Calculated properties

r²SCAN gives Sc10Ga3Sb3 (P-62m, no. 189) an absolute value of eQV_zz/h at the antimony nucleus of 145 MHz and a highest ν_NQR(Sb) of 43.2 MHz. r²SCAN gives AcAsO4 (P21/c, no. 14) an As–O nearest-neighbor distance of 1.68 Å and an Ac–O nearest-neighbor distance of 2.57 Å. HSE06 gives Ba4BiAsCl2 (P2/m) a computed E_g of 1.2 eV. r²SCAN predicts that Li2IrPtCd2In2 (P-4m2, no. 115) has a formation energy per atom of -0.4 eV atom⁻¹. r²SCAN predicts that SrCoNiAs2 (I-4m2, no. 119) has a magnetic moment of 0.4 Bohr magnetons per atom. r²SCAN+rVV10 predicts that C14H10O2N2Cl2 (P-1, no. 2) has a ⟨q_Bader⟩(C) of 0.22 e, a ⟨q_Bader⟩(H) of 0.17 e, a ⟨q_Bader⟩(O) of -1.25 e, a ⟨q_Bader⟩(N) of -0.91 e and a ⟨q_Bader⟩(Cl) of -0.24 e. r²SCAN predicts that Ba2Ru3O9(OH) (P212121) has a mean Bader atomic volume of barium of 24.0 Å3, a mean Bader atomic volume of ruthenium of 9.9 Å3, a mean Bader atomic volume of oxygen of 13.4 Å3 and a mean Bader atomic volume of hydrogen of 2.6 Å3. r²SCAN gives Au7GaGe2 (Cmmm, no. 65) an imaginary part of the interband dielectric function at 0.5 eV of 52, an imaginary part of the interband dielectric function at 0.75 eV of 37, an imaginary part of the interband dielectric function at 1 eV of 43, an imaginary part of the interband dielectric function at 1.25 eV of 26, an imaginary part of the interband dielectric function at 1.5 eV of 32 and an imaginary part of the interband dielectric function at 2 eV of 23. r²SCAN gives MgZn2Rh3O8 (R-3m) a stiffness matrix element C11 of 306 GPa, a stiffness matrix element C12 of 157 GPa, a stiffness matrix element C13 of 129 GPa, a stiffness matrix element C33 of 250 GPa, a stiffness matrix element C44 of 57.5 GPa and a stiffness matrix element C14 of 9.3 GPa. Experiment gives C2H8Cl2CuN4 (C2/c) a volume of 11.66 Å³/atom (298 K, diffraction). r²SCAN+rVV10 gives C2H8Cl2CuN4 (C2/c, no. 15) a cell volume per atom of 11 Å^3/atom. r²SCAN+rVV10 gives CH5FO4PSc (P212121, no. 19) a ⟨q_Bader⟩(Sc) of 2.23 e, a ⟨q_Bader⟩(H) of 0.30 e, a ⟨q_Bader⟩(C) of -0.78 e, a ⟨q_Bader⟩(P) of 3.69 e, a ⟨q_Bader⟩(O) of -1.46 e and a ⟨q_Bader⟩(F) of -0.78 e. r²SCAN predicts that V4CoIr4 (I4/mmm, no. 139) has an occupation n_3d per V atom of 3.9, a V 3d-band center vs. E_F (occupied states) of -2.27 eV, an occupation n_3d per Co atom of 7.9, a Co 3d-band center vs. E_F (occupied states) of -1.88 eV, an occupation n_5d per Ir atom of 7.9 and an Ir 5d-band center vs. E_F (occupied states) of -4.02 eV. r²SCAN with spin–orbit coupling predicts that CaScNi10 (Pmmm) has a magnetocrystalline anisotropy energy per unit volume of 0.56 MJ/m³, a magnetocrystalline anisotropy (MCA) of 0.054 meV per magnetic atom, a μ₀H_K of 4.4 T, a magnetic hardness parameter κ of 2.65, a BH_max limit of 20 kJ/m³ and a magnetic polarization J (spin only) of 0.32 T. r²SCAN+rVV10 predicts that GdScCCl2 (P3m1) has an effective DOS N_v (T = 300 K) of 1.2e+20 cm⁻³, a valence-band separation E_v1 − E_v2 within the VBM spin channel of 0.00 eV and an energy spacing ΔE between the α- and β-spin valence-band tops of 0.19 eV. r²SCAN gives Pd3AgTe (P21/m) an electric field gradient V_zz at Ag of -1.73 ×10²¹ V/m², an asymmetry parameter η of the Ag EFG tensor of 0.50, an electric field gradient V_zz at Te of 1.77 ×10²¹ V/m² and an asymmetry parameter η of the Te EFG tensor of 0.47. r²SCAN predicts that Ag3Cr3TiS8 (Cm, no. 8) has a K_0 of 65 GPa. r²SCAN+U predicts that Mn3V2Si3O12 (P-1, no. 2) has a d ln μ/d ln V of the magnetic moment μ of 0.02 and a K of 161 GPa. r²SCAN gives Sc4BiSb2As (P2/m) a K_0 of 73 GPa. r²SCAN gives AuScGeS3 (Cmcm) an electric field gradient V_zz at Sc of 2.83 ×10²¹ V/m², an asymmetry parameter η of the Sc EFG tensor of 0.18, an absolute value of eQV_zz/h at the scandium nucleus of 15.0 MHz, a highest ν_NQR(Sc) of 3.21 MHz, an electric field gradient V_zz at Ge of 8.30 ×10²¹ V/m² and an asymmetry parameter η of the Ge EFG tensor of 0.42. r²SCAN gives lanthanum monogermanide (Pnma, no. 62) a formation energy per atom of -0.9 eV atom⁻¹. r²SCAN gives BaCuAgAs2 (I-4m2, no. 119) an abs. cross section per particle volume (small sphere in water, 400–700 nm) of 17 μm²/μm³ and an abs. cross section per particle volume (small sphere in water, 700–1350 nm) of 4.1 μm²/μm³. HSE06 predicts that K2AgFeF6 (R-3) has a computed E_g of 3.5 eV. r²SCAN gives Zr2Mn3Al (P63/mmc, no. 194) (remark: metallic, and in good metals electrons carry most of the heat) a bulk-to-shear modulus ratio of 1.14, a longitudinal sound velocity of 5.64 km/s, a transverse sound velocity of 3.58 km/s, a Debye velocity of 3.94 km/s, a Θ_D of 457 K and an amorphous limit of the lattice thermal conductivity of 1.1 W/mK. r²SCAN predicts that Pd2ZrSb (P63/mmc, no. 194) has a modulus of rigidity (G) of 40.0 GPa, an E of 110 GPa, a ν of 0.38, a crystal density of 9.46 g cm⁻³, a K of 146 GPa and a universal elastic anisotropy index of 0.30.